Crystal  Symmetry  System  Method  Remark  Result  measured
CsIF$_{2}$  P6$_{3}$/mmc  -  HSE06 hybrid DFT  doubtful: two programs disagree under PBEsol  lattice parameter c 12.86 Å  -
Sc2SbAsO6  R3m  +1.6% biaxial strain in the (10-10) plane  HSE06 hybrid DFT  -  lattice parameter c 15.42 Å; ρ 4.238 g/cm3; average nearest-neighbor distance 1.923 Å; shortest Sb–X distance (X in the first shell) 1.988 Å; first-shell Sb bond distance (max.) 1.988 Å; strain along the (10-10) plane normal -1.252 %  -
ordered Hg$_{0.8}$Zn$_{0.2}$Se$_{0.4}$Te$_{0.6}$  R3m  -3% biaxial strain in the (11-20) plane  r2SCAN meta-GGA  -  lattice parameter c 53.36 Å; ρ 7.601 g/cm3; average nearest-neighbor distance 2.674 Å; shortest Hg–X distance (X in the first shell) 2.631 Å; first-shell Hg bond distance (max.) 2.787 Å; strain along the (11-20) plane normal 3.210 %  -
K$_{3}$Zn$_{2}$F$_{7}$  I4/mmm  +1.6% biaxial strain in the (100) plane  r2SCAN meta-GGA  -  lattice parameter c 21.43 Å; ρ 3.581 g/cm3; average nearest-neighbor distance 2.205 Å; shortest Zn–X distance (X in the first shell) 2.004 Å; first-shell Zn bond distance (max.) 2.057 Å; strain along the (100) plane normal -1.021 %  unstrained K3Zn2F7 (Sr3Ti2O7 type, I4/mmm): a = 4.063, c = 21.22 Å
Hf2Ge  I4/mcm  +1.5% uniaxial strain along [100]  r2SCAN meta-GGA  -  lattice parameter c 5.262 Å; ρ 12.29 g/cm3; average nearest-neighbor distance 2.763 Å; shortest Hf–X distance (X in the first shell) 2.829 Å; first-shell Hf bond distance (max.) 3.582 Å; ⟨ε$_{⊥}$⟩ -0.326 %  unstrained Hf2Ge (CuAl2 type, I4/mcm): a = 6.574, c = 5.361 Å
O1-NiO2  P-3m1  -1.6% uniaxial strain along [1-100]  HSE06+D3  doubtful: two programs disagree under rVV10  lattice parameter c 4.618 Å  -
AgHgAsO4  I-4  -  HSE06 hybrid DFT  doubtful: two programs disagree under PBEsol  lattice parameter c 9.890 Å  -
rhombohedral KNbO$_{3}$  -  +4.5% uniaxial strain along [11-20]  r2SCAN meta-GGA  -  lattice parameter c 6.959 Å; ρ 4.463 g/cm3; average nearest-neighbor distance 2.052 Å; shortest O–X distance (X in the first shell) 1.862 Å; first-shell O bond distance (max.) 2.276 Å; ⟨ε$_{⊥}$⟩ -0.727 %  unstrained KNbO3 (Amm2): density 4.64 g/cm³ (298 K)
Rb$_{2}$AuF$_{5}$  P4/mmm  -  r2SCAN meta-GGA  doubtful: two programs disagree under PBEsol  lattice parameter c 4.911 Å  -
Ba$_{2}$LaNbO$_{6}$  I4/m  +0.8% uniaxial strain along [100]  HSE06 hybrid DFT  -  lattice parameter c 8.718 Å; ρ 6.219 g/cm3; average nearest-neighbor distance 2.186 Å; shortest La–X distance (X in the first shell) 2.364 Å; first-shell La bond distance (max.) 2.391 Å; ⟨ε$_{⊥}$⟩ -0.240 %  -
SrAg$_{4}$Sb$_{2}$  R-3m  +1% uniaxial strain along [11-20]  r2SCAN meta-GGA  -  lattice parameter c 25.31 Å; ρ 7.662 g/cm3; average nearest-neighbor distance 2.900 Å; shortest Sr–X distance (X in the first shell) 3.382 Å; first-shell Sr bond distance (max.) 3.802 Å; ⟨ε$_{⊥}$⟩ -0.400 %  unstrained SrAg4Sb2 (trigonal CaCu4P2-type, R-3m): a = 4.74, c = 25.029 Å (hexagonal setting, X-ray diffraction)
ordered Sn$_{0.5}$Ge$_{0.5}$S$_{2}$  I-4  +4.5% biaxial strain in the (100) plane  HSE06 hybrid DFT  -  lattice parameter c 9.815 Å; ρ 3.054 g/cm3; average nearest-neighbor distance 2.261 Å; shortest S–X distance (X in the first shell) 2.224 Å; first-shell S bond distance (max.) 2.430 Å  -
ScHfTaO6  P42nm  +3% uniaxial strain along [100]  r2SCAN meta-GGA  -  lattice parameter c 9.445 Å; ρ 7.590 g/cm3; average nearest-neighbor distance 2.017 Å; shortest Sc–X distance (X in the first shell) 2.114 Å; first-shell Sc bond distance (max.) 2.127 Å; ⟨ε$_{⊥}$⟩ -1.119 %  -
HfW$_{3}$S$_{6}$Te$_{2}$  P3m1  -  r2SCAN+D3(BJ)  doubtful: two programs disagree under rVV10  lattice parameter c 25.50 Å  -
SbF$_{3}$  Ama2  -  HSE06+D3  doubtful: two programs disagree under rVV10  lattice parameter c 5.012 Å  a = 7.26, b = 7.46, c = 4.95 Å (single crystal, single-crystal diffraction, on the paper's own axes)
Sb$_{2}$S$_{3}$  Fdd2  -  HSE06 hybrid DFT  doubtful: two programs disagree under PBEsol  lattice parameter c 7.638 Å  -
rhombohedral BaBiO3  R-3  +2.25% biaxial strain in the (11-20) plane  r2SCAN meta-GGA  -  lattice parameter c 15.30 Å; ρ 7.756 g/cm3; average nearest-neighbor distance 2.277 Å  unstrained BaBiO3 (R-3): a = 6.173, c = 15.015 Å (diffraction); unstrained BaBiO3 (orthorhombic): density 7.88 g/cm³
BaGeO3  R-3  +0.5% biaxial strain in the (11-20) plane  r2SCAN meta-GGA  -  lattice parameter c 17.51 Å; ρ 6.016 g/cm3; average nearest-neighbor distance 2.039 Å; shortest Ba–X distance (X in the first shell) 2.497 Å; first-shell Ba bond distance (max.) 2.500 Å; strain along the (11-20) plane normal -0.394 %  unstrained BaGeO3 (hexagonal): density 4.73 g/cm³
PtN$_{2}$O$_{2}$  R-3m  +1.5% biaxial strain in the (0001) plane  HSE06+D3  doubtful: two programs disagree under rev-vdW-DF2  lattice parameter c 24.23 Å  -
TaPt  P4/nmm  -1.5% biaxial strain in the (100) plane  r2SCAN meta-GGA  -  lattice parameter c 5.880 Å; ρ 18.88 g/cm3; average nearest-neighbor distance 2.690 Å; shortest Ta–X distance (X in the first shell) 2.690 Å; first-shell Ta bond distance (max.) 3.414 Å; strain along the (100) plane normal 2.037 %  -
MgTe  R-3m  -1% uniaxial strain along [11-20]  HSE06+D3  -  lattice parameter c 21.45 Å; ρ 3.843 g/cm3; average nearest-neighbor distance 2.772 Å; shortest Te–X distance (X in the first shell) 2.772 Å; first-shell Te bond distance (max.) 2.882 Å; ⟨ε$_{⊥}$⟩ 0.348 %  unstrained MgTe (wurtzite, P63mc): density 3.85 g/cm³
K2NiF4-type Rb2MgF4  I4/mmm  +3% uniaxial strain along [100]  HSE06 hybrid DFT  -  lattice parameter c 13.80 Å; ρ 3.832 g/cm3; average nearest-neighbor distance 2.261 Å; shortest Mg–X distance (X in the first shell) 1.986 Å; first-shell Mg bond distance (max.) 2.103 Å; ⟨ε$_{⊥}$⟩ -0.757 %  unstrained Rb2MgF4 (K2NiF4 type, I4/mmm): a = 4.055, c = 13.79 Å
BiInS$_{3}$  P2$_{1}$/m  +1.6% biaxial strain in the (010) plane  r2SCAN meta-GGA  doubtful: two programs disagree under PBEsol  lattice parameter c 10.19 Å  -
MgMnC$_{2}$O$_{6}$  R-3  -1% biaxial strain in the (10-10) plane  HSE06 hybrid DFT  -  lattice parameter c 15.25 Å; ρ 3.406 g/cm3; average nearest-neighbor distance 1.449 Å; shortest Mn–X distance (X in the first shell) 2.190 Å; first-shell Mn bond distance (max.) 2.210 Å; strain along the (10-10) plane normal 0.687 %  -